1. wurtzite gallium mononitride: DFT-PBE elastic stiffness c44 84.79 GPa, isotropic Poisson ratio (VRH) 0.273, HV (empirical estimate) 14.86 GPa, speed of sound (longitudinal, polycrystalline) 7.419 km/s, transverse wave speed cT in a polycrystalline solid 4.149 km/s, θD from elastic constants 597.9 K; vs experiment: C44 101 GPa (wurtzite), Poisson's ratio 0.183 (298 K), microindentation hardness 10.2 GPa (wurtzite), longitudinal speed of sound 7.799 km/s (single crystal, average of measured single-crystal elastic constants), transverse speed of sound 4.44 km/s (from the single-crystal elastic constants), Debye temperature 600 K (wurtzite)
2. ordered MoS1.5Se0.25Te0.25 (Pm), pressure: 4 GPa: GFN1-xTB (tight binding) (remark: doubtful) me* 1.04 m_0
3. Cr3B4 (Immm), +3% (100) biaxial strain: DFT-PBEsol d_max from B to its first coordination shell 1.790 Å, perpendicular strain ε⊥ along the (100) normal -1.915 %
4. Mo2S3Se (C2/m), -0.8% biaxial strain in the (100) plane: GFN1-xTB (tight binding) hole effective mass (harmonic mean over directions) 1.374 m_0